Simulation summary

* LiCaAuGe [F4̄3m]: DFT (PBE) density 6.88 g/cm^3, decomposition energy (negative if stable) 105 meV atom⁻¹, cohesive energy Ec 3.09 eV/atom, DOS(EF) 0.079 per eV per atom
* Ra2VNF6 [Cmmm]: r²SCAN+U average volume per atom 25.8 Å³/atom
* Tl3PO4 [Fm-3m]: HSE06 hybrid DFT calculated Eg (direct) 1.63 eV
* MoBr₂Cl₄ [P1̄]: HSEsol calculated Eg (direct) 1.25 eV, density 3.45 g/cm^3, decomposition energy (negative if stable) 63 meV atom⁻¹
* Sr2CrRuO6 [C2/m]: r2SCAN meta-GGA density 6.02 g/cm^3, decomposition energy (negative if stable) -50 meV atom⁻¹, cohesive energy Ec 5.47 eV/atom
* LuMnFe₂ [R3m]: r2SCAN meta-GGA net magnetic moment μ 0.34 μ_B/atom
* Sr2Sb2O2S3 [C2]: DD-r²SCANH with spin-orbit coupling Eg^dir − Eg (DD-r2SCANH) 0.06 eV
* Lu₄N₂S₃ [Pnnm]: r2SCAN meta-GGA density 7.99 g/cm^3, decomposition energy (negative if stable) 82 meV atom⁻¹, cohesive energy Ec 6.10 eV/atom
* NiBO3 [R-3]: r²SCAN+U maximum on-site magnetic moment 1.62 μB, magnetization 0.28 T, FM stabilisation energy against the most favourable competing order 17 meV per magnetic atom
* K₇Cu₂F₁₁ [I4/mmm]: r2SCAN meta-GGA (remark: the magnetic order is undecided) maximum on-site magnetic moment 0.77 μB, magnetization 0.07 T, absolute DOS spin polarization at EF 100 %, FM stabilisation energy against the most favourable competing order 0.0 meV per magnetic atom
* Si₃BrCl₆ [R3̄]: r²SCAN+D4 average volume per atom 27.1 Å³/atom
* MnO(OH) [Pmn21]: r²SCAN+rVV10 FM stabilisation energy against the most favourable competing order -66 meV per magnetic atom
* hexagonal GST-147: r²SCAN+rVV10 average volume per atom 31.7 Å³/atom
* NaMgSb [P4/nmm]: an optimally tuned hybrid (PBE-based, with a spin-orbit correction) calculated Eg^dir − Eg (optimally tuned hybrid) 0.14 eV
* WOCl₂ (tungsten oxydichloride) [P4₂/mcm]: HSE06 hybrid DFT HSE06 band gap 0.37 eV
* LiPbIrF6 [P312]: HSE06 with spin-orbit coupling minimum direct gap minus fundamental gap from HSE06 with spin-orbit coupling 0.23 eV, spin–orbit lowering of the HSE06 gap Eg 0.61 eV
* Ni6Fe3Ge3O16 [C2]: r2SCAN meta-GGA density 5.85 g/cm^3, decomposition energy (negative if stable) 15 meV atom⁻¹, cohesive energy Ec 5.06 eV/atom
* Tl₂Sr₂CaCu₂O₈ [I4/mmm]: r2SCAN meta-GGA formation energy per atom -1.73 eV/atom
* TiPtAl [P6₃/mmc]: r2SCAN meta-GGA maximum on-site magnetic moment 0.40 μB, magnetization 0.00 T, absolute DOS spin polarization at EF 0.0 %, FM stabilisation energy against the most favourable competing order -5 meV per magnetic atom
* Li₂SrAs [P4/nmm]: r²SCAN+rVV10 density 3.01 g/cm^3, decomposition energy (negative if stable) 69 meV atom⁻¹, cohesive energy Ec 2.91 eV/atom, DOS(EF) 0.19 per eV per atom
* LiN₃ (lithium azide) [C2/m]: HSE06 hybrid DFT calculated Eg 5.04 eV
* Ba₂BiScO₆ [Fm3̄m]: r²SCANh net magnetic moment μ 0.00 μ_B/atom
* Al₂SnTe₄ [C2/c]: r²SCAN+rVV10 average volume per atom 32.0 Å³/atom
* Cu₂ZrF₆ [P3̄1m]: HSE06+D3 formation energy per atom -2.57 eV/atom
* Na2BeGeO4 [Pc]: r2SCAN meta-GGA density 3.52 g/cm^3, decomposition energy (negative if stable) 10 meV atom⁻¹, cohesive energy Ec 4.85 eV/atom
* PbBiO2Cl [P4/mmm]: r²SCAN+rVV10 density 8.40 g/cm^3, decomposition energy (negative if stable) 14 meV atom⁻¹, cohesive energy Ec 4.01 eV/atom [experimental value: PbBiO2Cl (perite, Cmcm): density 8.16 g/cm³]
* LuMn4Ge2 [P42/mnm]: r2SCAN meta-GGA maximum on-site magnetic moment 3.55 μB, magnetization 0.00 T, absolute DOS spin polarization at EF 0.0 %, FM stabilisation energy against the most favourable competing order -217 meV per magnetic atom
* Tl₂S (thallium(I) sulfide) [P3̄m1]: r²SCAN+rVV10 B0 21 GPa
* USbTe [P4/nmm]: r2SCAN meta-GGA average volume per atom 29.4 Å³/atom [experimental value: volume 28.15 Å³/atom (diffraction)]
* CsClO₄ (cesium perchlorate) [I4₁/amd]: PBE0 formation energy per atom -0.65 eV/atom [experimental value: CsClO4 (Pnma): formation enthalpy -443.1 kJ/mol (298 K)]
* RbBaPaZrO₆ [P4/nmm]: HSE06 hybrid DFT calculated Eg (direct) 4.53 eV
* Rb₃CuSnO₅ [P2₁/m]: a learned potential, which relaxed it where DFT didn't volume from machine-learning force field relaxation without DFT refinement 19.85 Å³/atom, formation energy ΔEf predicted by a machine-learned interatomic potential (MLIP) for its own relaxed structure -1.488 eV/atom, ML-potential energy above competing phases at the potential's own optimised structure 71 meV atom⁻¹